First-principles data

Crystal  Space group  Theory  Calculated band gap [eV]  measured
Cu3Au-type InNi3  -  LDA  0.00  InNi3 (P63/mmc): band gap 0 eV (a metal, no gap)
GaInAg2O4  Pmma, orthorhombic  HSE06  1.69  -
tetragonal ZrO2  -  HSE06  5.74  band gap 5.8 eV (tetragonal)
TaLuO4  P2/c, monoclinic  HSE06  6.07  -